Calculated properties

| Crystal | Space group | System | observed | Theory | Remark | Result |
|---|---|---|---|---|---|---|
| Ti5CrSi2 | P-4m2, No. 115 | - | - | DFT-r2SCAN | - | density of states N(E) averaged over approximately EF ± 0.4 eV 1.332 states/eV per atom; E_mix (ref. Ti3Si and Cr3Si, both Pm-3n) 42.10 meV/atom |
| YAg2Al2 | Cmme, No. 67 | In_Al (5-fold site), 1/12 substitution | - | DFT-r2SCAN | - | unit-cell parameter a 6.036 Å; b lattice parameter 6.077 Å; cell length c 10.93 Å; ⟨dNN⟩ (dopant site, 5-fold coordination) 2.719 Å; ΔV/V (per-atom volumes) 1.432 % |
| Zr3NiCu2Al3 | P-62m | (10-10) surface, 11.2 Å film | - | DFT-PBEsol | - | density of states N(E) averaged over approximately EF ± 0.2 eV 0.740 states/eV per atom |
| PbTi2SnO6 | Amm2, No. 38 | Sn_i×, supercell size: 30 atoms, reference: pure elements | - | DFT (LDA) | doubtful: it includes the strain energy of another functional's geometry | E_form 4.7 eV |
| MgSc2Se4 (magnesium scandium selenide) | P-42m, No. 111 | - | MgSc2Se4 (Fd-3m): band gap = 2.3 eV (powder, optical absorption) | RS-DDH | - | theoretical band gap Eg 3.4 eV |
| RuIrCuAl(110) surface | P4mm, No. 99 | thickness t = 8.1 Å | - | DFT-r2SCAN | - | density of states N(E) averaged over approximately EF ± 0.2 eV 0.747 states/eV per atom |
| Sr4PSe2 | Cmcm, No. 63 | S_P, 1/6 substitution | - | TM | - | density of states N(E) averaged over approximately EF ± 0.4 eV 0.470 states/eV per atom |
| La4HfZrO10 | Amm2, No. 38 | - | - | DFT-HSE06 | - | unit-cell parameter a 11.16 Å; b lattice parameter 4.201 Å; cell length c 11.97 Å |
| Mg3Sc2Ru | P4/mmm, No. 123 | Li_Mg (next to 12 Mg), 1/27 substitution | - | DFT-r2SCAN | - | density of states N(E) averaged over approximately EF ± 0.4 eV 0.426 states/eV per atom |
| Nb5TiC6 | C2/m | - | - | DFT-PBEsol | without LO-TO splitting | top zone-centre optical mode 676 cm⁻¹ |
| Ba2LaTi2O7 | I4/mmm, No. 139 | V_Ti×, supercell size: 24 atoms, reference: pure elements | - | DFT-r2SCAN | doubtful: it includes the strain energy of another functional's geometry | E_form 9.8 eV |
| KOsOBr4 | C2/m | sheet, 1 layer | - | DFT (LDA) | doubtful | total magnetic moment per atom 0.0 μB per atom |
| In4Ga2P3Sb3 | P1, No. 1 | V_In× (site 1 of 4), supercell size: 36 atoms, reference: pure elements | - | DFT-r2SCAN | - | E_form 2.6 eV |
| PdFeOTe(100) surface | P4/nmm, No. 129 | thickness t = 7.7 Å | - | rMS-RPBEl | - | total magnetic moment per atom 0.8 μB per atom |
| U2OsAl3 | P6_3/mmc, No. 194 | - | - | rVV10 | - | average volume per atom 19 Å³/atom |
| Ti4NbGa3 | I4/mmm, No. 139 | - | - | optB88-vdW | doubtful: it includes the strain energy of another functional's geometry | ΔHf -0.4 eV per atom |